Computed values

Formula & Symmetry & Theory & Remark & Formation energy from the elements [eV/atom] & experiment \\
\hline
AlCa$_{2}$Tl$_{3}$ & Cm & MACE-MPA-0 (machine-learned potential) & - & -0.26 & - \\
GePb$_{3}$Si$_{10}$ & R3m & DFT (LDA) & doubtful: it includes the strain energy of another functional's geometry & 0.26 & - \\
CaZrO$_{3}$ (calcium zirconium oxide) & R3c & DFT-PBEsol & - & -3.37 & CaZrO3 (Pnma): formation enthalpy -1767 kJ/mol, or -3.662 eV/atom (298 K, Kubaschewski's thermochemical tables) \\
Ge$_{2}$Sc$_{6}$Se$_{3}$Si & C2/m & PET-OMat-S (machine-learned potential) & - & -1.22 & - \\
Cd$_{3}$Hg$_{2}$Te$_{5}$ & R3m & DFT-HSE06 & - & -0.47 & - \\
CGe$_{2}$SnTi$_{2}$ & I$\bar{4}$m2 & DFT (LDA) & - & 0.11 & - \\
Cd$_{6}$MgSeTe$_{6}$ & R3m & PET-OMat-S+D3(BJ) (machine-learned potential) & - & -0.45 & - \\
LaY3Se8 & Cm & DFT-r2SCAN & - & -1.84 & - \\
BrCl$_{3}$Se$_{2}$Sr$_{4}$ & Cm & WC & doubtful: it includes the strain energy of another functional's geometry & -2.30 & - \\
Ti2N & R-3m & PET-OMAD-S (machine-learned potential) & - & -1.46 & Ti2N (P42/mnm): formation enthalpy -397.4 kJ/mol (handbook value quoted as experimental) \\
AlBGa$_{4}$Ir$_{4}$ & C2/m & DFT-r2SCAN & - & -0.44 & - \\
Cu4Zr2Se5S & Cm & PET-OMAD-S+D3(BJ) (machine-learned potential) & - & -0.75 & - \\
AlAs$_{5}$GaIn$_{2}$Sb & Cm & DFT-PBEsol & - & -0.11 & - \\
AgIn$_{3}$Sb$_{2}$Te$_{2}$ & P$\bar{4}$m2 & r2SCAN+SOC & - & -0.30 & - \\
CuNi$_{2}$Ta & I4/mmm & r2SCAN-L & - & -0.18 & - \\
AgIn$_{2}$Sc$_{3}$ & P4/mmm & DFT-PBEsol & - & -0.44 & - \\